Computed values

Crystal, Symmetry, experimental value, Functional, Result
tetragonal BaAgAu₂In, I-4m2, -, DFT-r2SCAN, density of states at the Fermi level with spin-orbit coupling 0.35 per eV per atom
orthorhombic LaNi₃B, Imma, -, DFT-r2SCAN, DOS at the Fermi level 0.52 per eV per atom
monoclinic U₂Re₂C₃, C2/m, -, DFT-r2SCAN, absolute value of the spin moment μS at the U site (SOC included) 1.35 Bohr magnetons
orthorhombic CaMgF₄, Cmc2₁, -, DFT-r2SCAN, E(VB) − E(VB−1) 0.00 eV
tetragonal LaAs₂ (lanthanum diarsenide), I4₁/amd, -, DFT-r2SCAN, enthalpy of formation -1.15 eV/atom
rhombohedral Ba₈Ni₃Si₄₃, R32, -, DFT-r2SCAN, Vzz(Ni) 1.19 ×10²¹ V/m²; EFG asymmetry parameter η at the Ni site 0.04; abs(CQ) for Ni 4.68 MHz; position of the highest-frequency peak in the nickel NQR spectrum 2.34 MHz
tetragonal Mn₂FeCuN, P4/mmm, -, DFT-r2SCAN, enthalpy of formation -0.21 eV/atom
orthorhombic AgCuS (silver copper sulfide), Cmcm, "AgCuS (room-temperature orthorhombic (beta), Cmc21): band gap = 1.25 eV (powder, 300 K, diffuse reflectance)", DFT-HSE06, computed direct band gap 1.03 eV; computed electronic band gap Eg with SOC included 1.03 eV